Simulation summary

Within r2SCAN meta-GGA, Li2GeF6 (space group P42/mnm) is found to have a formation energy of -2.97 eV/atom.
Ba<sub>3</sub>SrIr<sub>2</sub>O<sub>9</sub> (space group #15) was studied in r2SCAN meta-GGA, where its formation energy equals -2.14 eV/atom.
TiSnF<sub>6</sub> (space group #225) was studied in r2SCAN meta-GGA, where its formation energy equals -3.16 eV/atom.
Within r2SCAN+rVV10, GeSbTe3 (space group R-3) is found to have a formation energy of -0.11 eV/atom.
PbBiO(PO<sub>4</sub>) (space group #2) was studied in r2SCAN meta-GGA, where its formation energy equals -1.93 eV/atom.
SnSbBS<sub>4</sub> (space group #4) was studied in r2SCAN+rVV10, where its formation energy equals -0.46 eV/atom.
Ba2CaWO6 (space group C2/m) was studied in r2SCAN meta-GGA, where its formation energy equals -3.07 eV/atom.
Within r2SCAN meta-GGA, YOF (space group #14) is found to have a formation energy of -4.20 eV/atom. As measured, YOF (R-3m) has a formation enthalpy of -1235 kJ/mol (powder, 298 K, oxide melt drop solution calorimetry).
Mo1 O8 Ti1 Y2 (space group I-4) was studied in r2SCAN meta-GGA, where its formation energy equals -3.26 eV/atom.
Within r2SCAN+U, FeP<sub>2</sub>O<sub>6</sub> (space group #15) is found to have a formation energy of -2.29 eV/atom.
MgV<sub>3</sub>O<sub>8</sub> (space group #15) was studied in r2SCAN+U, where its formation energy equals -2.52 eV/atom.
Within r2SCAN meta-GGA, BiTi<sub>8</sub>O<sub>7</sub> (space group #65) is found to have a formation energy of -2.46 eV/atom.
Sr<sub>4</sub>FePtO<sub>8</sub> (space group #65) was studied in r2SCAN+U, where its formation energy equals -2.36 eV/atom.
Within r2SCAN meta-GGA, Y<sub>2</sub>Ti<sub>4</sub>O<sub>11</sub> (space group #15) is found to have a formation energy of -3.54 eV/atom.
Within r2SCAN+U, Mn<sub>3</sub>O<sub>2</sub>(BO<sub>3</sub>) (space group #55) is found to have a formation energy of -2.24 eV/atom.
α-BaCaAlF<sub>7</sub> was studied in r2SCAN meta-GGA, where its formation energy equals -4.13 eV/atom.
CuRh2Se4 (space group Fd-3m) was studied in r2SCAN meta-GGA, where its formation energy equals -0.48 eV/atom.
spinel AgInCr<sub>4</sub>S<sub>8</sub> was studied in r2SCAN meta-GGA, where its formation energy equals -0.95 eV/atom.
Within r2SCAN meta-GGA, Sr<sub>2</sub>Nb<sub>2</sub>O<sub>7</sub> (space group #12) is found to have a formation energy of -3.13 eV/atom.
Within r2SCAN meta-GGA, MgBe<sub>2</sub>N<sub>2</sub> (space group #164) is found to have a formation energy of -1.21 eV/atom.
LiNbF<sub>6</sub> (space group #148) was studied in r2SCAN meta-GGA, where its formation energy equals -3.38 eV/atom.
Zr4SiN2 (space group Cmcm) was studied in r2SCAN meta-GGA, where its formation energy equals -1.42 eV/atom.
cubic perovskite cesium cadmium fluoride (space group No. 221) was studied in r2SCAN meta-GGA, where its formation energy equals -2.73 eV/atom.
CeHo<sub>3</sub>S<sub>6</sub> (space group #11) was studied in r2SCAN meta-GGA, where its formation energy equals -2.43 eV/atom.